r2SCAN gives CrRe3B2 in Cmmm a magnetic moment of 0.00 μB per atom.
G0W0@r²SCAN predicts that NaSrP in P-62m has a calculated smallest vertical QP gap minus fundamental QP gap (G₀W₀ without e–h interaction) of 0.00 eV.
GW (G0W0@r²SCAN) predicts that Dy2CdS4 in Fd-3m (remark: 4f levels left out) has a calculated E_gap of 2.58 eV. Experiment gives it a band gap of 2.5 eV (spinel).
PBE predicts that UHTe in P4/nmm has a calculated density of 10.30 g/cm³, an E_hull (compound itself excluded from the hull) of -78 meV/atom, an E_coh of 4.21 eV atom⁻¹ and a D(EF) of 1.22 per eV per atom.
DD-r²SCANH with spin-orbit coupling gives SrLa2Ga2O7 in I4/mmm a DD-r²SCANH direct–fundamental gap difference Eg,dir − Eg of 0.25 eV.
r2SCAN predicts that RbCrCl3 in C2/m has a calculated E_gap of 0.89 eV.
PBE predicts that Sr3Re2O9 in R-3m has a magnetic moment of 0.00 μB per atom.
r2SCAN gives GdRuPb in P-62m a V/N of 22.2 Å³ per atom.
G0W0@HSE06 gives BaPt(CN)4 in P4/mmm a lowest direct QP gap from one-shot GW starting from HSE06 of 5.24 eV and a minimum direct gap minus fundamental gap (G0W0 on HSE06) of 0.01 eV.
PBE predicts that Sr2Yb7As6 in R-3 has a calculated density of 7.39 g/cm³, an E_hull (compound itself excluded from the hull) of 65 meV/atom, an E_coh of 3.28 eV atom⁻¹ and a D(EF) of 0.76 per eV per atom.
r2SCAN predicts that RbMn3O6 in P2/m has a magnetic moment of 0.00 μB per atom.
r2SCAN predicts that Mg2ReO4 in Imm2 has a V/N of 10.9 Å³ per atom.
r²SCAN+rVV10 predicts that Ba2YInSe5 in Cmc2_1 has a reaction energy for release of solid selenium of 1.42 eV per Se atom and a first-step mass loss due to Se release of 13.6 %.
r2SCAN predicts that La2CoCu3Si4 in P4_2/nnm has a formation enthalpy of -0.61 eV atom⁻¹.
r²SCAN+rVV10 predicts that CeBiSe2F2 in R-3m has a formation enthalpy of -2.42 eV atom⁻¹.
r2SCAN predicts that GdAuSn in F-43m has a highest magnetic moment on any atom of 7.07 μ_B, a magnetic polarization J of 0.00 T and a lowest energy among non-FM spin configurations, referenced to FM of -13.7 meV per magnetic atom.
r2SCAN gives LaEuSi4 in I-4m2 a calculated density of 5.21 g/cm³, an E_coh of 4.77 eV atom⁻¹ and a D(EF) of 0.416 per eV per atom.
r2SCAN predicts that Ba(IO3)2·H2O in C2/c has a calculated density of 4.66 g/cm³, an E_hull (compound itself excluded from the hull) of 0 meV/atom and an E_coh of 3.54 eV atom⁻¹. As measured, it has a density of 4.657 g/cm³.
r2SCAN predicts that Y2ScBC3 in Cmcm has a formation enthalpy of -0.57 eV atom⁻¹.
r2SCAN gives LiSc2Pt in Fm-3m a V/N of 17.8 Å³ per atom.
r2SCAN gives V4Al in I4/mmm a magnetic moment of 0.00 μB per atom.
r²SCAN+rVV10 gives Li2PbS3 in Cmc2_1 a calculated density of 3.86 g/cm³, an E_hull (compound itself excluded from the hull) of 137 meV/atom and an E_coh of 3.44 eV atom⁻¹.
PBE gives SrAuGe in Imm2 a calculated density of 8.25 g/cm³, an E_hull (compound itself excluded from the hull) of -34 meV/atom, an E_coh of 3.49 eV atom⁻¹ and a D(EF) of 0.36 per eV per atom.
G0W0@r²SCAN predicts that SrHfO3 in R-3 (start: r²SCAN) has a min. Eg^dir (G0W0, r2SCAN start) of 6.74 eV and an Eg,dir − Eg (G0W0 on r2SCAN) of 0.05 eV. Experiment gives SrHfO3 (Pnma) a band gap of 6.1 eV (film, spectroscopic ellipsometry).
r2SCAN predicts that MgPd in P4/mmm has a magnetic moment of 0.00 μB per atom.
RPBE predicts that U2MoB6 in Pbam (compare: elements) has a GGA-RPBE atomic volume of 10.93 Å³ per atom, a formation energy computed using the RPBE functional of -0.580 eV atom⁻¹ and a maximum local magnetic moment (RPBE) of 0.50 μ_B.
DD-r²SCANH with spin-orbit coupling gives KBiF4 in P21/m a DD-r²SCANH direct–fundamental gap difference Eg,dir − Eg of 0.34 eV.
HSE06 predicts that NaAl(CN2)2 in R-3m has a calculated E_gap of 5.09 eV.
PBE gives MnAlSi in F222 a formation enthalpy of -0.33 eV atom⁻¹.
r²SCAN+rVV10 predicts that AlAcF6 in R-3m has a magnetic moment of 0.00 μB per atom.
r2SCAN gives U2Si in Pnma a V/N of 21.0 Å³ per atom.
PET-MAD, harmonic (on a structure that the potential relaxed and DFT didn't) gives Ba3Si2O7 in C2/m a wavenumber of the lowest-lying q = 0 optical phonon computed with an ML potential (negative for an unstable mode) of -32 1/cm, a ML-potential frequency of the top Gamma-point phonon excluding the LO shift of 975 1/cm, a lowest vibrational wavenumber among modes that double the unit cell (machine-learned force field, negative when imaginary) of -14 1/cm, a frequency of the most unstable phonon mode with a machine-learned interatomic potential (negative, or 0 if all modes are stable) of -32 1/cm and a MLIP maximum phonon frequency of 1007 1/cm.